DFT results

We ran DFT-r2SCAN on ThCs2F6 (space group #189) and found that its static εr is 8. When Al2O3 (space group R-3) is calculated with DFT-PBE, the static εr is 10. Experiment gives Al2O3 (phase not stated) a static permittivity of 9 (at 0.1 GHz). We ran DFT-PBEsol on calcium nitride hydride (space group #164) (-1% uniaxial strain along [0001]) and found that its static εr is 17. We ran DFT-PBE on lanthanum aluminate (space group #140) (+3% biaxial strain in the (001) plane, other dimensions held) and found that its static εr is 44. In the lab, unstrained LaAlO3 (phase not stated) shows a static permittivity of 24.2 (single crystal, 77 K). When Ge3SnO8 (space group #10) is calculated with DFT-PBEsol (remark: doubtful), the static εr is 14. We ran DFT-PBE on wurtzite CdS (space group P63mc) (remark: doubtful) and found that its static εr is 10. Measurements on it find a static permittivity of 10. When SnGe2Si3N8 (space group #12) (+3.6% uniaxial strain along [100], other dimensions held) is calculated with DFT-PBEsol (remark: doubtful), the static εr is 17. When LaMg2Te3F (space group #187) (+1.6% biaxial strain in the (0001) plane) is calculated with DFT-PBEsol, the static εr is 21. When CaBa3H8 (space group #221) is calculated with DFT-PBE (remark: doubtful), the static εr is 12. When cubic cadmium fluoride (-1% biaxial strain in the (111) plane) is calculated with DFT-PBE, the static εr is 9. As measured, unstrained CdF2 (Fm-3m) has a static permittivity of 8.33 (300 K, 100 kHz to 10 MHz). When zinc-blende GaN (space group F-43m) (+2.4% biaxial strain in the (001) plane) is calculated with DFT-PBEsol, the static εr is 11. As measured, unstrained GaN (zincblende, F-43m) has a static permittivity of 9.3. We ran DFT-PBEsol on lanthanum scandate (space group #156) and found that its static εr is 24. Experimentally, LaScO3 (Pnma) has a static permittivity of 30 (298 K). We ran DFT-PBEsol on Sr2ZrTiO6 (space group I4/m) and found that its static εr is 74. We ran DFT-PBEsol on BiCoZr (space group #216) and found that its static εr is 29. When BaCl2 (space group Pnma) (-0.75% biaxial strain in the (100) plane) is calculated with DFT-PBEsol, the static εr is 10. When unstrained BaCl2 (Pnma) is measured, the static permittivity is 11.4 (298 K, at 60 MHz). When ZnMgO2 (space group #156) is calculated with DFT-PBE, the static εr is 8. We ran DFT-PBE on PbGe2SiO8 (space group P2) (remark: doubtful) and found that its static εr is 21. We ran DFT-PBE on ScInNP (space group #156) (+2.25% biaxial strain in the (0001) plane) and found that its static εr is 17. When ZrO2 (space group Pca21) is calculated with DFT-r2SCAN, the static εr is 26. In experiments on ZrO2 (phase not stated), the static permittivity is 25 (gate dielectric). When tetragonal LaOF (space group P4/nmm) is calculated with DFT-PBEsol, the static εr is 15. We ran DFT-PBEsol on In2GaAlO6 (space group P-6m2) (+0.75% uniaxial strain along [0001]) and found that its static εr is 12. When AlGaN2 (space group #31) (at 4 GPa) is calculated with DFT-PBEsol, the static εr is 9. When 2H-lead iodide is calculated with PBE+D3(BJ), the static εr is 17. Experimentally, PbI2 (P-3m1) has a static permittivity of 20.8 (at 0.5 to 1 MHz). When NaCO2 (space group P21/c) (+1% uniaxial strain along [010]) is calculated with DFT-PBEsol, the static εr is 6. When yttrium oxytelluride (space group #139) (+1% biaxial strain in the (001) plane) is calculated with DFT-PBEsol, the static εr is 25. When 2H-tin disulfide (-1.2% biaxial strain in the (0001) plane) is calculated with PBE+D3(BJ), the static εr is 15. Measurements on unstrained SnS2 (P-3m1) find a static permittivity of 17.8 (in the basal plane). We ran DFT-PBEsol on stishovite (SiO2) (space group P42/mnm) (-1.2% uniaxial strain along [110]) and found that its static εr is 11. Measurements on unstrained SiO2 (amorphous) find a static permittivity of 3.9 (298 K). When In3AlO6 (space group R3) is calculated with DFT-PBE, the static εr is 14. We ran DFT-PBE on SnZrBa2O6 (space group #225) and found that its static εr is 28. When Mg4Se3Te (space group #156) is calculated with DFT-PBEsol, the static εr is 8. When carbon (space group #227) is calculated with DFT-PBEsol, the static εr is 6. Experiment gives it a static permittivity of 5.5 (diamond). We ran DFT-PBEsol on SnSrS2 (space group #14) (on the lattice of BaSnS2) and found that its static εr is 19.